Calculated properties

Within DFT (PBE), Rb2CrF6 in Fm-3m is found to have a maximum magnetic moment on an individual atom of 1.58 μ_B, a Js of 0.14 T and an energy by which FM order is favored over the best competing order of 1 meV per magnetic atom. LaWO3 in Pnma was studied in DFT (r2SCAN), where its maximum magnetic moment on an individual atom equals 1.10 μ_B, its Js equals 0.00 T and its energy by which FM order is favored over the best competing order equals -342 meV per magnetic atom. Within DFT (r2SCAN), LiMoF4 in I4_1md is found to have a maximum magnetic moment on an individual atom of 1.64 μ_B, a Js of 0.00 T and an energy by which FM order is favored over the best competing order of -14 meV per magnetic atom. Within r²SCAN+U, RbNi2F6 in Fd-3m is found to have a maximum magnetic moment on an individual atom of 1.45 μ_B, a Js of 0.27 T, an absolute value of the spin polarization at EF of 100 % and an energy by which FM order is favored over the best competing order of 42 meV per magnetic atom. Within DFT (PBE), MnRu4Si3 in P4/mmm is found to have a maximum magnetic moment on an individual atom of 3.10 μ_B and an energy by which FM order is favored over the best competing order of -62.9 meV per magnetic atom. KTiBi in P4/nmm was studied in DFT (PBE), where its maximum magnetic moment on an individual atom equals 1.25 μ_B, its Js equals 0.00 T, its absolute value of the spin polarization at EF equals 0.0 % and its energy by which FM order is favored over the best competing order equals 0.0 meV per magnetic atom. Fe2CrTcO6 in P1 was studied in r²SCAN+U, where its maximum magnetic moment on an individual atom equals 3.84 μ_B, its Js equals 0.56 T and its energy by which FM order is favored over the best competing order equals -114.7 meV per magnetic atom. Cu2O(SeO4) in C2/c was studied in DFT (r2SCAN), where its maximum magnetic moment on an individual atom equals 0.63 μ_B, its Js equals 0.00 T and its energy by which FM order is favored over the best competing order equals -15 meV per magnetic atom. CeScSbH in I4/mmm was studied in DFT (PBE), where its maximum magnetic moment on an individual atom equals 0.90 μ_B, its Js equals 0.23 T, its absolute value of the spin polarization at EF equals 80 % and its energy by which FM order is favored over the best competing order equals 23 meV per magnetic atom. AgCo2F6 in C2/m was studied in r²SCAN+U, where its maximum magnetic moment on an individual atom equals 2.69 μ_B, its Js equals 0.00 T and its energy by which FM order is favored over the best competing order equals -5 meV per magnetic atom. Within r²SCAN+rVV10, CaMnIrO6 in P21 is found to have a maximum magnetic moment on an individual atom of 2.33 μ_B, a Js of 0.00 T and an absolute value of the spin polarization at EF of 0.0 %. TiTcO4 in C2/m was studied in r²SCAN+U, where its maximum magnetic moment on an individual atom equals 1.32 μ_B, its Js equals 0.00 T and its energy by which FM order is favored over the best competing order equals -196 meV per magnetic atom. ScTiCu2 in P4/mmm was studied in DFT (PBE), where its maximum magnetic moment on an individual atom equals 0.46 μ_B, its Js equals 0.00 T, its absolute value of the spin polarization at EF equals 0.0 % and its energy by which FM order is favored over the best competing order equals -6.1 meV per magnetic atom. Within r²SCAN+U, Li2CrO3 in Ama2 is found to have a maximum magnetic moment on an individual atom of 1.56 μ_B, a Js of 0.00 T and an energy by which FM order is favored over the best competing order of -2 meV per magnetic atom. kagome iron monogermanide was studied in DFT (PBE), where its maximum magnetic moment on an individual atom equals 1.49 μ_B, its Js equals 0.00 T, its absolute value of the spin polarization at EF equals 0.0 % and its energy by which FM order is favored over the best competing order equals -13 meV per magnetic atom. Measurements on FeGe (P6/mmm) find an ordered moment of 1.67 μB (hexagonal, for Fe, 4.2 K). Measurements on FeGe (B20, P213) find a saturation moment per atom of 0.5 μB (bulk, field-saturated helimagnet). Ca2EuSbN in P4/mmm was studied in DFT (r2SCAN), where its maximum magnetic moment on an individual atom equals 6.63 μ_B, its Js equals 0.68 T, its absolute value of the spin polarization at EF equals 86 % and its energy by which FM order is favored over the best competing order equals 6 meV per magnetic atom. Rb3CrS4 in Fmm2 was studied in DFT (r2SCAN), where its maximum magnetic moment on an individual atom equals 1.08 μ_B, its Js equals 0.05 T, its absolute value of the spin polarization at EF equals 100 % and its energy by which FM order is favored over the best competing order equals 7 meV per magnetic atom. Within DFT (r2SCAN), TlMoF4 in Immm is found to have a maximum magnetic moment on an individual atom of 1.12 μ_B, a Js of 0.00 T and an energy by which FM order is favored over the best competing order of -167.9 meV per magnetic atom. CoAs2O6 in P-31m was studied in DFT (r2SCAN), where its maximum magnetic moment on an individual atom equals 2.63 μ_B, its Js equals 0.00 T and its energy by which FM order is favored over the best competing order equals -12 meV per magnetic atom. When it is measured, the ordered moment is 2.66 μB (for Co, low-temperature neutron powder diffraction). Within DFT (r2SCAN), Mn3Ir4 in I4/mmm is found to have a maximum magnetic moment on an individual atom of 3.44 μ_B, a Js of 0.00 T, an absolute value of the spin polarization at EF of 0.0 % and an energy by which FM order is favored over the best competing order of -335 meV per magnetic atom. Within DFT (r2SCAN), CoCr5S8 in P-1 is found to have a maximum magnetic moment on an individual atom of 2.68 μ_B, a Js of 0.00 T and an energy by which FM order is favored over the best competing order of -18 meV per magnetic atom. Within r²SCAN+U, Ba2MnUO6 in Fm-3m is found to have a maximum magnetic moment on an individual atom of 4.16 μ_B, a Js of 0.38 T and an energy by which FM order is favored over the best competing order of 2 meV per magnetic atom. CeCuOSe in P4/nmm was studied in DFT (PBE), where its maximum magnetic moment on an individual atom equals 0.85 μ_B, its Js equals 0.17 T, its absolute value of the spin polarization at EF equals 100 % and its energy by which FM order is favored over the best competing order equals 16 meV per magnetic atom. Na2Fe2TeSe3 in C2 was studied in DFT (r2SCAN), where its maximum magnetic moment on an individual atom equals 3.45 μ_B, its Js equals 0.00 T and its energy by which FM order is favored over the best competing order equals -442 meV per magnetic atom.